DFT results

| formula | space group | system | theory | remark | result | experiment |
|---|---|---|---|---|---|---|
| Ti4Mo | #87 | - | PBEsol | - | formation energy 0.0 eV per atom | - |
| PbFCl-type LaSeF | P4/nmm | - | PBEsol | - | calculated band gap 1.0 eV | band gap 2.3 eV (powder, diffuse reflectance) |
| TaCoPtAl | #51 | - | r²SCAN | doubtful: the average over energy may be far from the value at the Fermi level itself, and can even change the other way | density of states within about 0.4 eV of the Fermi level 0.726 states/eV per atom | - |
| Co2Ag | #139 | - | OFR2 | - | density of states within about 0.4 eV of the Fermi level 0.806 states/eV per atom; spin polarisation near the Fermi level -61.88 %; largest spin moment on one atom 1.680 μB | - |
| ordered CoAlSi0.5Ge0.5 | #99 | superlattice with 1/1 periodicity | SOGGA11 | doubtful | volume 14 Å³ per atom | - |
| BaSrMgZnN | #25 | superlattice with 2/2 periodicity | PET-MAD-S 1.6 (machine-learned potential) | - | volume 26 Å³ per atom | - |
| La2NiPtGe4 | #38 | superlattice with 1/1 periodicity | optB86b-vdW | - | density of states within about 0.4 eV of the Fermi level 0.434 states/eV per atom | - |
| Zr2Ta2FeCo | #90 | superlattice with 1/1 periodicity | MACE-MPA-0 (machine-learned potential) | - | shear modulus (Hill average) 43.82 GPa; Young's modulus (Hill average) 121.0 GPa; Poisson's ratio (Hill average) 0.381; longitudinal speed of sound in a polycrystal 4.597 km/s; transverse speed of sound in a polycrystal 2.015 km/s; elastic Debye temperature 263.9 K | - |